DFT results

chalcopyrite InCuS2, +3% biaxial strain in the (001) plane, other dimensions held by DFT (PBEsol) → E(ε) − E(0) 17.44 meV/atom, average in-plane normal stress (+ tensile, − compressive) 4.206 GPa
cubic InPtZrLi (F-43m, no. 216) by PET-OMat-S (machine-learned potential) → formation enthalpy -0.77 eV/atom
cubic SnIrSc (F-43m, no. 216) by r2SCAN meta-GGA → mean atomic volume 21.2 Å3/atom
cubic SnFeMnV (F-43m, no. 216), on the lattice of TaMnFeSn by SCAN (remark: doubtful) → net magnetization 0.99 μB per atom
orthorhombic BiIn2SbS6 (Pmn21, no. 31), -0.75% biaxial strain in the (100) plane by MACE-MPA-0 (machine-learned potential) → mean atomic volume 25.3 Å3/atom
hexagonal HgZnAg8Ca2 (P-6m2, no. 187), on the lattice of Sr2Ag8ZnHg by DFT (PBEsol) → DOS within ~0.4 eV of E_F 0.376 states/eV per atom
tetragonal Al2BP3 (I-4m2, no. 119) by DFT-LDA (remark: without LO-TO splitting) → top zone-centre optical mode 646 1/cm
La2Ni4ZnGe3 (P-4m2), on the lattice of La2Rh4ZnGe3 by DFT (PBEsol) → wavenumber of the lowest-lying optical phonon at the Brillouin zone centre (negative if imaginary) 58.68 1/cm
RbInO2 (R-3m) by DFT (PBEsol) → electron effective mass 0.27 m_e
trigonal Al4P2AsSb (P3m1, no. 156) by GFN1-xTB (tight binding) (remark: without LO-TO splitting) → top zone-centre optical mode 452 1/cm
rhombohedral YMg2SbO6 (R-3, no. 148), on the lattice of Mg2BiSbO6 by r2SCAN meta-GGA → ⟨d_NN⟩ 2.056 Å, average nearest-neighbor distance at the 6-coordinate Y site 2.341 Å
triclinic SbBr3 (P-1, no. 2), at 2 GPa by rVV10 (remark: without LO-TO splitting) → top zone-centre optical mode 191 1/cm
monoclinic BiRh2Fe2Ba2As3 (C2, no. 5) by r2SCAN meta-GGA (remark: without LO-TO splitting) → top zone-centre optical mode 282 1/cm
KHClI (Pm) by DFT (PBEsol) → formation enthalpy -1.09 eV/atom
orthorhombic ZrGeO4 (Cmmm, no. 65) by DFT-LDA → m_h* (harmonic average over directions) 1.658 m_e
monoclinic TaInO4 (C2/m, no. 12), +1.5% uniaxial strain along [010] by PET-MAD-S 1.6 (machine-learned potential) → mean atomic volume 14.3 Å3/atom [expt.: unstrained TaInO4 (P2/c): volume = 11.98 Å³/atom (diffraction)]